* NbTiGe2 (Cmmm): PBEsol polycrystalline shear wave velocity 2.912 km s⁻¹, Debye temperature (elastic) 384.7 K
* ordered Ga0.6Al0.4P (Cm): LDA lattice parameter along the a axis 12.68 Å, b-axis length 3.825 Å, length of lattice vector c 9.366 Å, crystallographic density Dx 3.511 g/cc, average nearest-neighbour interatomic distance 2.339 Å, angle between the a and c axes of the conventional cell 119.5 °
* orthorhombic GeS (Pnma), two-dimensional crystal, 1 ML: HSE06@PBE ionization potential 5.31 eV [observed: GeS (orthorhombic layered, Pnma): ionisation energy = 5.74 eV (XPS)]
* Nb2HfC3 (Immm): PBEsol density of electronic states g(E) within roughly 0.4 eV on either side of the Fermi level 0.304 states/eV per atom, highest Γ-point phonon frequency of the simulation cell 642.5 cm-1, direction-averaged ωp 6.033 eV, product of resistivity and electron mean free path, averaged over directions 10.08 10⁻¹⁶ Ω m², ΔE_mix vs. Fm-3m HfC and Fm-3m NbC -13.59 meV atom⁻¹